DFT results

Compound & Space group & Case & Method & Cell volume per atom [Å^3/atom] & observed \\
\hline
MnNi3S4 & P-43m & - & hybrid DFT (HSE06) & 16.6 & - \\
α-PbO2-type SnO$_{2}$ & Pbcn & +2.4% biaxial strain in the (001) plane & DFT (LDA) & 11.8 & unstrained SnO2 (P42/mnm): volume = 11.97 Å³/atom (diffraction) \\
Mg$_{6}$GeO$_{8}$ & Fm$\bar{3}$m & at 3 GPa & PET-OMat-S (machine-learned potential) & 10.0 & - \\
V5Al & Cmmm & at 15 GPa & PET-OMat-S (machine-learned potential) & 12.7 & - \\
CsNaIn2O2 & Cm & - & DFT (r2SCAN) & 25.3 & - \\
ordered W$_{0.75}$Mo$_{0.25}$Ta$_{2}$ & Immm & at 16 GPa & PET-OMAD-S (machine-learned potential) & 15.7 & - \\
In5P3As2 & Imm2 & - & DFT (r2SCAN) & 26.8 & - \\
Sr3Al2O6 & I4/mmm & - & DFT (r2SCAN) & 12.9 & - \\
zinc blende GaN & - & -1.5% uniaxial strain along [111] & Tersoff (force field) & 11.3 & unstrained GaN (P63mc): volume = 11.52 Å³/atom (diffraction) \\
TiTaMo$_{4}$ & Cmmm & - & DFT (PBEsol) & 15.7 & - \\
Mg$_{3}$NBi & Pm$\bar{3}$m & - & DFT (PBEsol) & 16.9 & - \\
Hf$_{3}$WC$_{4}$ & Pm$\bar{3}$m & - & LAK & 12.0 & - \\
ordered Ge$_{0.625}$Si$_{0.375}$ & R3m & - & MACE-MPA-0 (machine-learned potential) & 22.1 & - \\
CaMgS2 & Cmcm & - & hybrid DFT (HSE06) & 22.3 & - \\
InSn3C3N & Pm & - & DFT (LDA) & 15.2 & - \\
BaAs3 & C2/m & - & DFT (PBEsol) & 26.6 & - \\